First-principles data

| formula | space group | system | method | remark | result | experiment |
|---|---|---|---|---|---|---|
| orthorhombic Ta₃NbRh₄In₂ | Amm2 | - | r2SCAN meta-GGA | - | formation energy -0.46 eV per atom | - |
| triclinic KBiIn₂I₅Cl | P1 | - | HSE06 hybrid DFT | - | density 4.103 g/cm³; mean distance to the nearest neighbour 3.068 Å; lattice constant a 8.458 Å; lattice constant b 8.694 Å; lattice constant c 8.578 Å; mean distance from the Bi site to its first shell of neighbours 2.747 Å | - |
| monoclinic Cu₄SnGeS₆ | Cm | (100) biaxial strain, ε = +3% | DFT (PBEsol) | - | lattice constant a 6.394 Å; lattice constant b 11.57 Å; lattice constant c 6.688 Å; density 4.540 g/cm³; mean distance to the nearest neighbour 2.298 Å; longest distance from S to its first shell of neighbours 2.565 Å | - |
| Ca2OsO6 | P-3 | - | DFT (PBEsol) | without LO-TO splitting | highest zone-center phonon 805 cm⁻¹ | - |
| chalcostibite copper antimony disulfide | - | +1% uniaxial deformation along [001], cell otherwise fixed | r2SCAN meta-GGA | - | theoretical smallest direct gap 0.973 eV | unstrained CuSbS2 (Pnma): smallest direct gap 1.6 eV (300 K, optical absorption) |
| hexagonal TaTi₂C | P6₃/mmc | cell parameters taken from TaMo₂C | HSE06 hybrid DFT | - | density of states within about 0.2 eV of the Fermi level 0.609 states/eV per atom | - |
| rhombohedral Mo₂TaVC₄ | R3̄m | cell parameters taken from Ti₂TaVC₄ | SG4 | - | density of states within about 0.2 eV of the Fermi level 0.507 states/eV per atom | - |
| cubic Ce₃FeN | Pm3̄m | - | MACE-MPA-0 (machine-learned potential) | not the ground state | volume 22.4 Å³ per atom | - |
| α-zinc chloride | - | - | r2SCAN meta-GGA | - | mean electronic relative permittivity 2.838; long-wavelength refractive index (mean over directions) 1.685; birefringence (extraordinary less ordinary index) 0.030 | refractive index 1.713 (α, at 589 nm, higher of two principal indices) |
| CuAl2-type In₂Cu | I4/mcm | strained +4.5% in shear between [001] and [100] | DFT (PBEsol) | - | lowest optical phonon at the zone centre (negative if imaginary) 72.37 cm⁻¹ | - |
| Pb3S2Se | C2/c | -1.6% biaxial strain in the (001) plane | r2SCAN meta-GGA | - | longest distance from S to its first shell of neighbours 3.024 Å; strain normal to the (001) plane 1.637 % | - |
| Co2PbGe2 | P-3m1 | - | HISS | - | theoretical band gap 0.00 eV | - |
| tetragonal KNa₂AsS₄ | I4̄2m | - | HSE06 hybrid DFT | - | volume 26.4 Å³ per atom | - |
| cubic ScPdPtSn | F4̄3m | - | DFT-LDA | doubtful: it includes the strain energy of another functional's geometry | formation energy -0.93 eV per atom | - |
| stannite copper zinc germanium selenide | - | -1.2% [100] uniaxial strain | r2SCAN meta-GGA | - | volume 21.7 Å³ per atom | unstrained Cu2ZnGeSe4 (I-42m): volume 21.73 Å³/atom (diffraction) |
| Bi2Te3 | Cm | - | DFT-LDA | - | volume 33.7 Å³ per atom | Bi2Te3 (R-3m): volume 33.95 Å³/atom (diffraction) |
| cubic iron monosilicide | Pm3̄m | (001) biaxial strain, ε = +2% | DFT-LDA | - | volume 10.2 Å³ per atom | - |
| orthorhombic HfTiZr₂N | Pmmm | - | HSE12 | - | density of states within about 0.4 eV of the Fermi level 0.617 states/eV per atom; energy of mixing from Hf2Zr2N and Ti2Zr2N in the P4/mmm structure -5.910 meV/atom | - |
| cubic MgIrAgAl | F4̄3m | cell parameters taken from MgIrRhAl | HSE06 hybrid DFT | without LO-TO splitting | highest zone-center phonon 363 cm⁻¹ | - |
| trigonal RbLiSnCl₆ | P312 | - | DFT-LDA | - | electron effective mass 0.89 electron masses | - |
| V2AuCu | P4mm | - | SOGGA11 | - | lowest optical phonon at the zone centre (negative if imaginary) 125.4 cm⁻¹ | - |
| orthorhombic LiCuIn₂Te₂Se₂ | Fmm2 | - | PET-OMat-S (machine-learned potential) | - | shear modulus (Hill average) 16.43 GPa; Young's modulus (Hill average) 42.78 GPa; highest zone-centre vibration of the computed cell 325.9 cm⁻¹; energy of mixing from LiCuIn2Te4 and LiCuIn2Se4 in the I-42m structure 13.1 meV/atom; Poisson's ratio (Hill average) 0.302; longitudinal speed of sound in a polycrystal 3.374 km/s | - |
| cubic cesium oxide | Fm3̄m | - | WC | - | theoretical band gap 1.66 eV | Cs2O (R-3m): band gap 2.0 eV (n-type) |
| monoclinic AgPbBr₂Cl | Pm | - | HSE06 hybrid DFT | - | volume 37.2 Å³ per atom | - |
| BeO | P42/mnm | -1% uniaxial strain along [110] | HSE06 hybrid DFT | - | theoretical smallest direct gap 9.262 eV; energy relative to the unstrained cell 0.807 meV/atom; uniaxial stress, positive in tension -3.649 GPa | unstrained BeO (P63mc): band gap 10.6 eV |
| orthorhombic TaVSn₂ | Imm2 | - | rev-vdW-DF2 | doubtful: it includes the strain energy of another functional's geometry | energy of mixing from VSn and TaSn in the P6/mmm structure 20.71 meV/atom | - |
| tetragonal LSO | I4₁/amd | - | DFT (PBEsol) | doubtful | lattice thermal conductivity along the c axis at 300 K 4.185 W/(m K) | Lu2SiO5 (monoclinic C, C2/c): thermal conductivity 5.3 W/(m K) (single crystal) |
| alpha-krypton difluoride | I4/mmm | under 8 GPa | HSE06+D3 | - | change in volume -27.27 % | - |
| tetragonal NaIn₃P₂Te₂ | P4̄m2 | - | DFT (PBEsol) | - | formation energy -0.34 eV per atom | - |
| rhombohedral Rb₄LiH₅ | R3̄m | - | r2SCAN-L | - | volume 22.2 Å³ per atom | - |
| tetradymite (Bi₂Te₂S) | - | strained +1.12% in shear between [11̄00] and [0001] | M06-HF | - | theoretical smallest direct gap 5.213 eV | unstrained Bi2Te2S (R-3m): band gap 0.22 eV (polycrystal, from the Seebeck coefficient against temperature) |
| TaAs | I41md | - | r2SCAN meta-GGA | without LO-TO splitting | highest zone-center phonon 258 cm⁻¹ | highest zone-centre phonon 260.9 cm⁻¹ (non-centrosymmetric body-centred tetragonal, single crystal, 300 K, polarized Raman scattering) |